{"compound": "Ba4Ru3O10", "space_group": "Cmce", "method": "HSE06+D3", "aggregate shear modulus [GPa]": 55.2, "polycrystalline Young's modulus E [GPa]": 143, "effective isotropic Poisson ratio": 0.298, "C11 [GPa]": 202, "C12 [GPa]": 80.5, "C13 [GPa]": 74.1}
{"compound": "alpha-tellurium(IV) oxide", "space_group": "No. 92", "method": "B3LYP", "remark": "of the electrons alone, at long wavelengths", "n": 2.10, "birefringence": 0.115, "experimental value": "refractive index 2.27 (at 633 nm), size of the birefringence 0.16 (paratellurite, single crystal, at 589 nm)"}
{"compound": "alpha-lithium zinc orthophosphate", "method": "HSE06+D3", "lattice parameter a [Å]": 17.140, "cell length b [Å]": 9.652, "lattice constant c [Å]": 16.914, "angle β between lattice vectors a and c [deg]": 111.23}
{"compound": "tetragonal CsO2", "space_group": "I4/mmm", "method": "HSE06", "O spin magnetic moment ms [μ_B]": 0.31}
{"compound": "perovskite lanthanum scandium oxide", "method": "r2SCAN+D4", "heat of formation [eV per atom]": -3.90}
{"compound": "triclinic K₂Mn(SO₄)₂·2H₂O", "space_group": "No. 2", "method": "BLYP", "lattice parameter a [Å]": 6.726, "cell length b [Å]": 7.696, "lattice constant c [Å]": 10.984, "angle between the b and c axes [deg]": 72.31, "angle β between lattice vectors a and c [deg]": 73.43, "unit cell angle ∠(a, b) [deg]": 68.64}
{"compound": "hexagonal ZrIrSn", "space_group": "No. 190", "method": "PBE0", "heat of formation [eV per atom]": -0.96}
{"compound": "tetragonal Rh₂TiSn", "space_group": "No. 139", "method": "HSE06", "lattice parameter a [Å]": 4.107, "lattice constant c [Å]": 7.267}
{"compound": "calomel (dimercury dichloride)", "method": "r2SCAN+D4", "cell volume per atom [Å³/atom]": 27.4, "experimental value": "volume 27.35 Å³/atom (diffraction)"}
{"compound": "L12 TaRh₃", "space_group": "No. 221", "method": "revPBE+D3", "total magnetic moment per atom [μ_B/atom]": 0.00}
{"compound": "orthorhombic Mg₂Cu", "space_group": "No. 70", "method": "PBE+D3", "lattice parameter a [Å]": 5.169, "cell length b [Å]": 8.859, "lattice constant c [Å]": 18.007, "experimental value": "a = 5.29, c = 18.33 Å (on the paper's own axes)"}
{"compound": "tetragonal Sm₂Ti₂O₅S₂", "space_group": "No. 139", "system": "r2SCAN-optimized structure", "method": "r2SCAN0", "remark": "4f levels left out", "computed band gap Eg [eV]": 2.92, "experimental value": "band gap 2.0 eV (approximate value)"}
{"compound": "B19 TiPt", "method": "MS2", "Ti spin magnetic moment ms [μ_B]": 0.00}
{"compound": "helvine (Be₃Mn₄Si₃O₁₂S)", "method": "vdW-DF-cx", "C33 [GPa]": 155, "C44 [GPa]": 49.6, "C66 [GPa]": 49.6}
{"compound": "EuIn2As2", "space_group": "P63/mmc", "method": "HSE06+D3", "heat of formation [eV per atom]": -0.75}
{"compound": "orthorhombic cesium tetrachlorocuprate(II)", "space_group": "No. 62", "method": "B3LYP", "lattice parameter a [Å]": 10.143, "cell length b [Å]": 7.921, "lattice constant c [Å]": 12.797, "experimental value": "a = 9.65, b = 7.48, c = 12.26 Å (orthorhombic, single crystal, 0.3 K, Pnma setting, diffraction, on the paper's own axes)"}
{"compound": "orthorhombic BaZn₂As₂", "method": "PBEsol", "lattice parameter a [Å]": 9.886, "cell length b [Å]": 4.217, "lattice constant c [Å]": 10.772, "experimental value": "a = 10.01, b = 4.246, c = 10.91 Å (diffraction, on the paper's own axes)"}
{"compound": "rock-salt lanthanum monoantimonide", "method": "revPBE", "heat of formation [eV per atom]": -1.28, "experimental value": "formation enthalpy -70.8 kcal/mol (NaCl type)"}
{"compound": "tetragonal Cs₅P₅Se₁₂", "space_group": "No. 81", "system": "at the r2SCAN+rVV10 geometry", "method": "G0W0 from r2SCAN, plus r2SCAN's shift by spin-orbit coupling", "computed band gap Eg [eV]": 2.85, "experimental value": "optical gap 2.17 eV (approximate, absorption edge)"}
{"compound": "B1 barium sulphide", "method": "PBEsol, Reuss's bound at 300 K, on the crystal relaxed again in that", "bulk elastic modulus [GPa]": 44, "experimental value": "bulk modulus 55.6 GPa"}
{"compound": "CdIn2S4", "space_group": "Fd-3m", "method": "r2SCAN", "heat of formation [eV per atom]": -0.82}
{"compound": "SmPO4", "space_group": "P21/c", "method": "r2SCAN0", "remark": "4f levels left out", "computed band gap Eg [eV]": 8.81}
{"compound": "EuCdGeS4", "space_group": "Ama2", "method": "LAK", "total magnetic moment per atom [μ_B/atom]": 1.00}
{"compound": "rock-salt ytterbium monotelluride", "method": "revPBE+D3", "cell volume per atom [Å³/atom]": 29.1, "experimental value": "volume 32.25 Å³/atom (diffraction)"}